Simulation summary

GGA-PBE gives Lu<sub>6</sub>Co<sub>2</sub>Sn (space group #71) a net magnetic moment of 0.00 μB/atom.

GGA-PBE predicts that NiPtAu<sub>2</sub> (space group #187) has a net magnetic moment of 0.08 μB/atom.

GGA-PBEsol predicts that VTaSe<sub>4</sub> (space group #187) (ε<sub>biax</sub> = -1.6% in the (0001) plane) has a net magnetic moment of 0.13 μB/atom.

PW91 predicts that Cu<sub>2</sub>Co<sub>3</sub> (space group #164) has a net magnetic moment of 1.01 μB/atom.

In experiments on Ni2MnSn (Fm-3m), the net moment is 1.01 μB/atom. TPSS predicts that Heusler Ni<sub>2</sub>MnSn has a net magnetic moment of 1.01 μB/atom.

GGA-PBEsol predicts that MnFePt2Ni4 (space group C2/m) has a net magnetic moment of 1.21 μB/atom.

GGA-PBEsol gives InGa<sub>2</sub>TiSb<sub>4</sub> (space group #25) a net magnetic moment of 0.12 μB/atom.

In the lab, ZrFe2 (Fd-3m) shows a saturation moment per atom of 1.03 μB (MgCu2 type). GGA-PBEsol gives C15 ZrFe<sub>2</sub> a net magnetic moment of 0.98 μB/atom.

PBE+U predicts that CoCrNiO<sub>4</sub> (space group #74) has a net magnetic moment of 0.14 μB/atom.

r²SCAN predicts that Mn<sub>4</sub>O<sub>3</sub>F<sub>9</sub> (space group #5) has a net magnetic moment of 0.81 μB/atom.

PBE+U predicts that K<sub>2</sub>MnFeF<sub>8</sub> (space group #14) has a net magnetic moment of 0.08 μB/atom.

TPSS predicts that MnCo<sub>2</sub>Ni (space group #51) has a net magnetic moment of 1.69 μB/atom.

PBE+U predicts that Ni<sub>2</sub>BiPO<sub>6</sub> (space group #63) has a net magnetic moment of 0.00 μB/atom.

rSCAN gives Fe<sub>6</sub>Co<sub>5</sub>Ni (space group #47) a net magnetic moment of 2.28 μB/atom.

GGA-PBEsol gives NbV2MoSe6 (space group R3) (remark: doubtful) a net magnetic moment of 0.17 μB/atom.

When unstrained YCo5 (P6/mmm) is measured, the saturation moment per atom is 1.32 μB (0 K). GGA-PBE gives YCo5 (space group P6/mmm) (+2.25% biaxial strain in the (0001) plane) a net magnetic moment of 1.19 μB/atom.